tetragonal ZrTi$_3$Ge$_2$(100) [I4mm, #107], film 3.7 angstroms in thickness
functional: DFT-HSE06
theoretical band gap: 0.00 eV

monoclinic HfZrTiPtS$_8$ [P2/m, #10]
functional: PBEsol0
theoretical band gap: 2.00 eV

Al2O3 [P21/c], (001) surface, 5.0 Å film
functional: r2SCAN+D3(BJ)-ATM
theoretical band gap: 4.55 eV
observed: bulk Al2O3 (α (sapphire), R-3c): band gap 8.8 eV

monoclinic ScGaO$_3$ [C2/c, #15]
functional: HISS
theoretical band gap: 6.31 eV

monoclinic CuInGa$_3$(010) [P2$_1$/m, #11], film 3.9 angstroms in thickness
functional: HSEsol
theoretical band gap: 0.00 eV

orthorhombic Pb$_5$S$_4$Te [Immm, #71]
functional: N12-SX
theoretical band gap: 0.76 eV

orthorhombic CrPdAs(001) [Pnma, #62], film 15.1 angstroms in thickness
functional: v2-sregTM
theoretical band gap: 0.00 eV

Ni2CuAl4 [R-3m], (11-20) surface, 8.1 Å film
functional: optB88-vdW
theoretical band gap: 0.00 eV

orthorhombic V$_2$AuS$_4$ [Imm2, #44]
functional: DFT-r2SCAN
theoretical band gap: 0.00 eV

CdGeN$_2$, (010) thin film, around 14 Å in thickness, indices relative to the ordered structure's axes, outermost Cd exchanged for Hg
functional: DFT-HSE06
theoretical band gap: 2.09 eV

Ga2Te5 [Cmc21]
functional: HSE06+D3
theoretical band gap: 1.30 eV
observed: Ga2Te5 (I4/m): smallest direct gap 1.36 eV (film, optical absorption corrected for scattering)

orthorhombic IrGe [Pnma, #62]
functional: HISS+SOC
theoretical band gap: 0.00 eV
observed: band gap 0 eV (a metal, no gap)

Rh8CoNi [P2/m]
functional: PBEsol+SOC
theoretical band gap: 0.00 eV

ZnGaNS [Pmc21]
functional: DFT-HSE06
theoretical band gap: 2.12 eV

Ag3Cu7 [P4mm], (110) surface, 3.9 Å film
functional: DFT-HSE06
theoretical band gap: 0.00 eV

orthorhombic GaAl$_3$P$_2$As$_2$ [Amm2, #38]
functional: DSH
theoretical band gap: 2.00 eV